Calculated properties

Measurements on Ag3AsSe3 (R3c) find a = 11.299, c = 8.759 Å (diffraction). We ran GGA-PBEsol on Ag3AsSe3 (R3c) and found that its lattice constant a is 11.34 Å, its lattice constant c is 8.391 Å, its density is 6.778 g/cm³, its mean distance to the nearest neighbour is 2.493 Å, its shortest distance from Se to its first shell of neighbours is 2.453 Å and its longest distance from Se to its first shell of neighbours is 2.734 Å.
We ran GGA-PBEsol on AlF6KNa2 (Fm-3m) and found that its volume is 15.1 Å³/atom.
When TaW5 (Cmmm) is calculated with GGA-PBE (remark: without LO-TO splitting), the highest zone-center phonon is 211 cm-1.
We ran PET-OMAD-S+D3(BJ) (machine-learned potential) on MoS8W3 (Imm2) (+2.4% uniaxial strain along [001], other dimensions held) and found that its energy relative to the unstrained cell is 7.203 meV/atom and its uniaxial stress, positive in tension is 5.756 GPa.
When Co2Fe2Pd (I4mm) is calculated with MACE-MPA-0 (machine-learned potential) (remark: doubtful: it relaxed to a cell whose proportions differ from the given one's by over 8%), the lowest optical phonon at the zone centre (negative if imaginary) is 116.8 cm⁻¹.
When K2Zn3Te4 (P-43m) (at 1 GPa) is calculated with GGA-PBE, the theoretical band gap is 0.86 eV.
When InGa2AlSe6 (R3) (-1% uniaxial strain along [0001]) is calculated with GGA-PBEsol, the mean transverse strain is 0.257 %.
We ran vdW-DF-C09 on Ga2In4LuY (Pmm2) (+3% biaxial strain in the (001) plane, other dimensions held) and found that its theoretical band gap is 0.00 eV.
When L10 AuPd (P4/mmm) is calculated with EAM (force field), the elastic constant C44 is 56.09 GPa, the Poisson's ratio (Hill average) is 0.401, the longitudinal speed of sound in a polycrystal is 3.782 km/s, the transverse speed of sound in a polycrystal is 1.540 km/s and the elastic Debye temperature is 206.7 K.
We ran GGA-PBEsol on La5Si3 (I4/mcm) (+3.6% shear strain between [100] and [001]) and found that its mean distance to the nearest neighbour is 2.964 Å, its shortest distance from La to its first shell of neighbours is 3.063 Å and its longest distance from La to its first shell of neighbours is 3.575 Å.
When WMo3C4 (P63/mmc) (-2.4% biaxial strain in the (0001) plane) is calculated with SCAN, the density of states within about 0.4 eV of the Fermi level is 0.291 states/eV per atom.
When an isolated sheet of stannic selenide (SnSe2) is calculated with PBE0@PBE, the theoretical smallest direct gap is 2.492 eV.
When AgK5S3 (P-62m) (+0.5% biaxial strain in the (0001) plane) is calculated with GGA-PBE, the lattice constant a is 8.620 Å, the lattice constant c is 4.735 Å, the density is 2.177 g/cm³, the mean distance to the nearest neighbour is 2.907 Å, the shortest distance from S to its first shell of neighbours is 2.532 Å and the longest distance from S to its first shell of neighbours is 2.532 Å.
We ran GGA-PBE on AlAs4Ga3 (Amm2) (-3% uniaxial strain along [001]) and found that its longest distance from Ga to its first shell of neighbours is 2.491 Å and its mean transverse strain is 0.981 %.
We ran DFT-LDA on ScB5N6 (P-6m2) and found that its density of states within about 0.4 eV of the Fermi level is 0.091 states/eV per atom.
When Al2GaSb3 (P3m1) (at 2 GPa) is calculated with GGA-PBEsol, the lowest optical phonon at the zone centre (negative if imaginary) is 41.41 cm⁻¹.
We ran r²SCAN on Mg5O6Zn (P2/m) (+0.75% shear strain between [001] and [100]) and found that its theoretical band gap is 4.18 eV.
We ran rVV10 on O2SnZn (P4mm) and found that its electron effective mass is 0.34 m_e.
When BiKLaO6Ta (P4mm) is calculated with DFT-LDA, the theoretical smallest direct gap is 1.592 eV.
When Co3GePtSi3 (R3) (+2.4% biaxial strain in the (0001) plane, other dimensions held) is calculated with RPBE, the density of states within about 0.2 eV of the Fermi level is 0.485 states/eV per atom.
When C3HfNbTa (P3m1) (on the lattice of VTaNbC3) is calculated with DFT-LDA, the mean distance to the nearest neighbour is 2.155 Å and the mean distance from the Hf site to its 6 nearest neighbours is 2.189 Å.
We ran r²SCAN on Co4NbW (P-6m2) and found that its volume is 12.1 Å³/atom.
Experimentally, AlSb (F-43m) has a volume of 28.86 Å³/atom (diffraction). We ran PET-MAD-S 1.6 (machine-learned potential) on zinc-blende aluminium antimonide and found that its volume is 29.6 Å³/atom.
When Cu6GaGe (Pmm2) is calculated with PET-OMAD-S (machine-learned potential) (remark: without LO-TO splitting), the highest zone-center phonon is 242 cm-1.